DFT results

## trigonal O4 Si1 Ti1 in P-3m1
HSE06 results
theoretical VBM–CBM gap: 4.8 eV

## rhombohedral Na1 Pb1 in R-3m
PBEsol results
mean atomic volume: 28 Å3/atom
experiment: Na1 Pb1 (I41/acd): volume = 31.04 Å³/atom (diffraction)

## monoclinic ordered NiGe0.25Si0.75 in P21
PET-OMat-S (machine-learned potential) results
remark: doubtful: it relaxed to a cell whose proportions differ from the given one's by over 8%
wavenumber of the lowest-lying optical phonon at the Brillouin zone centre (negative if imaginary): 97.39 cm⁻¹

## orthorhombic Al2 Ta1 Ti1 in Pmmm
r²SCAN results
mean atomic volume: 16 Å3/atom

## monoclinic ordered Ga0.2Al0.8As in Cm, under uniaxial strain of -1% in the [001] direction
mBJ results
remark: doubtful
average electron effective mass: 0.37 m_e

## hexagonal C1 Te1 Zr2 in P63/mmc
SevenNet-0 (machine-learned potential) results
incompressibility: 125 GPa

## La2Mn2O3Se2 in I4/mmm, spins ferromagnetic
revTPSS results
magnetic moment per atom: 1.1 μB per atom

## trigonal As1 B1 In1 P1 in P3m1
PBE+rVV10L results
electronic DOS in a window of about ±0.4 eV centered on the Fermi energy: 0.382 states/eV per atom

## rhombohedral Mo1 S1 Te1 in R3m, at p = 1 GPa
GW (G0W0@PBEsol) results
theoretical smallest direct gap: 1.895 eV

## CoNiCuAl3 in Cmcm, at 3 GPa
PBEsol results
mean atomic volume: 12 Å3/atom

## orthorhombic Al1 F5 Ta1 in Immm
PBE+D3(BJ) results
enthalpy of formation: -2.4 eV/atom

## Sc5SbSe2Te7 in P3m1
HSEsol results
theoretical smallest direct gap: 0.603 eV